Calculated properties

Calculations on a Si_Al center (site 3 of 4) in monoclinic CuAl₇ in No. 12 (-3.6% biaxial strain in the (001) plane (cubic {111}), 14.3% Si substitution) with DFT-PBEsol yield a mean density of states in a window of roughly ±0.4 eV centred on EF of 0.365 states/eV per atom.
With DFT-PBE, we obtain for trigonal Ca₂Mg₂CdCuS₆ in No. 157 a calculated band gap of 0.00 eV.
Calculations on Ti substituting for Sc in ScTaO4 in C2/c (1 in 4) with DFT-PBE yield a net spin magnetic moment per cell of 1 Bohr magnetons and a highest spin magnetic moment among all atomic sites of 0.681 Bohr magnetons.
With DFT (LDA), we obtain for a two-dimensional (2D) nanosheet of trigonal InGaO₂ in No. 156 (2 layers thick) a calculated band gap of 0.00 eV.
With DFT-PBE, we obtain for monoclinic FeCoB₂ (010) in No. 11 (9.0 Å thick layer) a magnetic moment per atom of 0.26 μ_B/atom.
Calculations on a neutral Nb vacancy in NbRu2Al in Fm-3m (32-atom cell) with DFT (r2SCAN) yield a mean density of states in a window of roughly ±0.4 eV centred on EF of 0.411 states/eV per atom.
Calculations on a (112̄0) thin film of CoAg (~8 Å thick ({110} of the parent cubic lattice), outermost Ag replaced by Ru) with DFT-PBE yield a work function φ of 4.18 eV.
Calculations on the (100) surface of Ga3P2As in Imm2 (3.9 Å film) with DFT-PBEsol yield a valence band maximum below the vacuum level of 5.46 eV.
With WC, we obtain for a N_C center (site 6 of 8) in monoclinic HfSi₇C₈ in No. 6 (12.5% N-doped) a calculated widest band gap in the vicinity of the Fermi level of 1.230 eV and a calculated energy of the lowest unoccupied state relative to the highest occupied state of 0.000 eV.
With r2SCAN+rVV10, we obtain for a Cl_S center (site 4 of 4) in orthorhombic W₃ReS₈ in No. 25 (6.25% Cl-doped) a mean density of states in a window of roughly ±0.4 eV centred on EF of 0.129 states/eV per atom.
With SevenNet-0 (machine-learned potential), we obtain for orthorhombic In₂Ga₂AsN₃ in No. 42 an E_f of 0.00 eV per atom.
Measurements on RuO2 (P42/mnm) find a volume of 10.45 Å³/atom (diffraction). Calculations on rutile-type RuO₂ with SevenNet-l3i5 (machine-learned potential) yield a V/N of 10.8 Å^3/atom.
Calculations on TiWNi4 in C2/m with PET-OMat-S (machine-learned potential) yield a V/N of 12.3 Å^3/atom.
Calculations on a Br_Te center in monoclinic SnPtS₂Te₂ in No. 10 (12.5% Br-doped) with rev-vdW-DF2 yield a unit-cell edge length a of 5.808 Å, a cell parameter along the b axis of 3.900 Å, a lattice parameter c of 6.649 Å, an average distance from the dopant site to its 3 nearest neighbors of 2.833 Å and a relative change in volume per atom of 0.130 %.
Calculations on a Sb_S center in trigonal S in No. 154 (site fraction 1/27) with RPBE+D3 yield a net spin magnetic moment per cell of 1 Bohr magnetons and a highest spin magnetic moment among all atomic sites of 0.315 Bohr magnetons.
With DFT-PBE, we obtain for a P_O center in delafossite PdCoO₂ in No. 166 (site fraction 1/14) a unit-cell edge length a of 2.888 Å, a lattice parameter c of 18.16 Å, an average distance from the dopant site to its 4 nearest neighbors of 2.088 Å and a relative change in volume per atom of 3.678 %.